Calculated properties

When Pb₃Sr₂BaSe₆ [C2/m] is calculated with r2SCAN, the harmonic mean of the directional hole effective masses is 0.380 m_0 and the highest zone-center phonon frequency of the computed cell is 147.8 cm⁻¹.
We ran r2SCAN on Sn₉Si [R3m] (+3% biaxial strain parallel to (0001)) and found that its mean density of states in a window of roughly ±0.2 eV centred on EF is 0.064 states/eV per atom, its strain energy is 18.10 meV atom⁻¹ and its mean in-plane stress σ∥ (positive = tensile) is 2.703 GPa.
We ran HSE06 on RhKSe₂ [R3m] and found that its computed Eg^dir is 1.997 eV.
When ZnPtY₂ [Amm2] is calculated with PBEsol, the compression modulus is 86 GPa.
We ran SG4 on GaIn₃SbAs₃ [Amm2] and found that its computed band gap is 0.00 eV.
When Al₂Ga₂As₃P [R3m] is calculated with PET-OMAD-S (machine-learned potential), the average lattice thermal conductivity at 300 K is 27.91 W/m-K, the κL perpendicular to c at 300 K is 31.94 W/m-K and the average lattice thermal conductivity of the isotopically pure crystal at 300 K is 28.24 W/m-K.
We ran r2SCAN on Sr₃SbBr₃ [Pm3̄m] (at the lattice parameters of Sr₃AsBr₃) and found that its computed Eg^dir is 1.652 eV.
When Zn₅MgSe₄Te₂ [P31m] is calculated with optB88-vdW, the computed Eg^dir is 1.389 eV.
When MoCr₃ZrHf [R3m] is calculated with PBEsol, the volume per atom is 15.3 Å^3/atom.
When Mg2Zn2STe3 [Pmm2] is calculated with r2SCAN+D4+SOC, the volume per atom is 28.0 Å^3/atom.
We ran LDA on TiNbSi [Fmmm] and found that its mean density of states in a window of roughly ±0.2 eV centred on EF is 0.706 states/eV per atom.
When ZnHf₂N [R3̄m] (+2.4% biaxial strain parallel to (0001)) is calculated with r2SCAN+D3(BJ)-ATM, the mean density of states in a window of roughly ±0.2 eV centred on EF is 0.339 states/eV per atom, the avg. Fermi velocity vF is 5.073 10⁵ m/s, the strain energy is 16.01 meV atom⁻¹ and the mean in-plane stress σ∥ (positive = tensile) is 7.015 GPa.
When HfTiS4 [Pmn21] is calculated with r2SCAN, the volume per atom is 22.3 Å^3/atom.
We ran BEEF-vdW on MoBaO₄ [Cmcm] and found that its computed band gap is 4.05 eV. Measurements on MoBaO4 (scheelite, I41/a) find an optical gap of 4.3 eV (powder, solid-state synthesis at 900 C, crystallite size 154 nm, UV-Vis absorption).
When TaSc₆SbO₂ [Fm3̄m] is calculated with HSE06 (remark: without LO-TO splitting), the highest Γ-point phonon frequency is 414 cm⁻¹.
When GaBr₂I [P6₃/mmc] is calculated with MACE-MPA-0 (machine-learned potential) (remark: doubtful: it relaxed to a cell whose proportions differ from the given one's by over 8%), the volume per atom is 48.3 Å^3/atom.
We ran evGW0@r2SCAN on ZnMgO₂ [P4/mmm] and found that its computed Eg^dir is 5.328 eV. In the lab, ZnMgO2 (alloy, P63mc) shows a band gap of 4.5 eV (film).
We ran PBEsol on GaNi₄La [Cmmm] and found that its compression modulus is 144 GPa.
When VTi₂C [P6₃/mmc] is calculated with WC, the mean density of states in a window of roughly ±0.2 eV centred on EF is 1.097 states/eV per atom.
We ran revTPSS on CaPd2Sb [R-3m] (on the lattice of SrPd2Sb) and found that its mean density of states in a window of roughly ±0.2 eV centred on EF is 0.411 states/eV per atom and its avg. Fermi velocity vF is 6.522 10⁵ m/s.
We ran PBEsol on AgBa₂O₂I [R3̄m] and found that its conduction-band effective mass is 0.81 m_0.
When AlSc₂BiN₄ [Pmmm] is calculated with HSE06, the volume per atom is 12.0 Å^3/atom.
We ran PBEsol on SnCd₃Se₂Te₂ [Fmm2] and found that its min. optical phonon freq. at Γ (imag. as negative) is 16.89 cm⁻¹.
When Be₂LiKSb₂ [P3̄m1] is calculated with r2SCAN, the mass per unit volume is 3.848 g/cm³, the mean nearest-neighbour (NN) spacing is 2.703 Å, the cell length a is 4.199 Å, the c is 8.695 Å and the average of the 3 shortest interatomic distances from the Sb site is 2.494 Å.